KNiCl3 (P63cm): calculated and measured properties

### Volume
| source | value | notes |
|---|---|---|
| expt. | 23.80 Å³/atom | diffraction |
| r2SCAN+U | 24.12 Å³/atom | calculated |
| r2SCAN+U+rVV10 | 23.3 Å³/atom | calculated |